tetragonal WNCl<sub>3</sub> (space group P4<sub>2</sub>nm) / HSE06 hybrid DFT / calculated electronic band gap 2.84 eV
rhombohedral CsAsF<sub>6</sub> (space group R-3m) / DD-r2SCANH with spin-orbit coupling / calculated electronic band gap 12.42 eV
Rb4BiBr3 (space group P21/m) / HSE06+D3 / calculated electronic band gap 0.00 eV
Lu2HgF6 (space group Fm-3m) / HSE06 hybrid DFT / calculated electronic band gap 5.03 eV
tetragonal Tl<sub>3</sub>Cd<sub>2</sub>AsI<sub>4</sub> (space group P-4m2) / HSE06 hybrid DFT / calculated electronic band gap 1.08 eV
NaCl-type BaPo / HSE06 hybrid DFT / calculated electronic band gap 2.11 eV
cubic K<sub>2</sub>GeBr<sub>6</sub> (space group Fm-3m) / an optimally tuned hybrid with spin-orbit coupling / calculated electronic band gap 2.87 eV
rhombohedral BeCm<sub>2</sub>TiO<sub>6</sub> (space group R3) / HSE06 hybrid DFT / calculated electronic band gap 5.03 eV
tetragonal MgCdO<sub>2</sub> (magnesium cadmium oxide) (space group P4/mmm) / HSE06 hybrid DFT / calculated electronic band gap 1.90 eV
hexagonal LaBeBO<sub>4</sub> (space group P6<sub>3</sub>) / HSE06 hybrid DFT / calculated electronic band gap 5.99 eV
monoclinic AuTeBr (space group P2<sub>1</sub>/c) / HSE06 hybrid DFT / calculated electronic band gap 1.56 eV
orthorhombic GdCrBeB<sub>6</sub> (gadolinium chromium beryllium boride) (space group Imm2) / GGA-PBE / calculated electronic band gap 0.00 eV
orthorhombic Ba<sub>2</sub>InSbSe<sub>5</sub> (space group Cmc2<sub>1</sub>) / HSE06 hybrid DFT / calculated electronic band gap 1.48 eV [experiment: band gap = 1.92 eV (powder)]
hexagonal K<sub>2</sub>Se<sub>2</sub> (potassium selenide) (space group P-62m) / HSE06 hybrid DFT / calculated electronic band gap 1.68 eV
triclinic ZnFeSn<sub>2</sub>O<sub>6</sub> (zinc iron tin oxide) (space group P1) / r2SCAN+U / calculated electronic band gap 0.67 eV
orthorhombic Be(BH<sub>4</sub>)H (space group I2<sub>1</sub>2<sub>1</sub>2<sub>1</sub>) / GGA-PBE / calculated electronic band gap 5.62 eV
orthorhombic Rb<sub>2</sub>Pt<sub>3</sub>S<sub>4</sub> (rubidium platinum sulfide) (space group Fmmm) / HSE06 hybrid DFT / calculated electronic band gap 2.48 eV
hexagonal Zr<sub>2</sub>CS (space group P-6m2) / r2SCAN meta-GGA / calculated electronic band gap 0.00 eV [experiment: Zr2CS (211 MAX phase, hexagonal, P63/mmc): band gap = 0 eV (metallic, no gap)]
Be2PN3 (space group Imm2) / r2SCAN meta-GGA / calculated electronic band gap 3.28 eV
Na8MnO (space group P-3m1) / r2SCAN meta-GGA / calculated electronic band gap 0.00 eV
monoclinic RbMoRe<sub>2</sub>As<sub>3</sub> (rubidium molybdenum rhenium arsenide) (space group P2<sub>1</sub>/m) / HSE06 hybrid DFT / calculated electronic band gap 0.58 eV
orthorhombic BaCu<sub>2</sub>ZrSe<sub>4</sub> (barium copper zirconium selenide) (space group Pma2) / HSEsol / calculated electronic band gap 1.98 eV
tetragonal CsFeRuAs<sub>2</sub> (cesium iron ruthenium arsenide) (space group P4/nmm) / GGA-PBE / calculated electronic band gap 0.00 eV
hexagonal IrSeBr (space group P6<sub>3</sub>mc) / HSE06 hybrid DFT / calculated electronic band gap 2.26 eV
hexagonal CsAu<sub>3</sub>S<sub>2</sub> (cesium gold sulfide) (space group P6<sub>3</sub>/mmc) / HSEsol / calculated electronic band gap 2.10 eV
tetragonal BaAu<sub>2</sub>As<sub>2</sub> (barium gold arsenide) (space group I4/mmm) / r2SCAN meta-GGA / calculated electronic band gap 0.00 eV
rhombohedral NaSnF<sub>3</sub> (sodium tin fluoride) (space group R3c) / HSE06+D3 / calculated electronic band gap 5.05 eV
trigonal NaBaBiF<sub>6</sub> (sodium barium bismuth fluoride) (space group P3) / HSE06 hybrid DFT / calculated electronic band gap 6.69 eV
monoclinic AgCdO<sub>2</sub> (silver cadmium oxide) (space group C2/m) / HSE06 hybrid DFT / calculated electronic band gap 0.69 eV
MgSiF6 (space group P312) / HSE06 hybrid DFT / calculated electronic band gap 10.37 eV
CsSb(PO4)2 (space group P-3) / GGA-PBE / calculated electronic band gap 2.98 eV
orthorhombic Cs-Hf-Bi compound Cs<sub>2</sub>HfBi<sub>2</sub> (space group Ibam) / r2SCAN+rVV10 / calculated electronic band gap 0.40 eV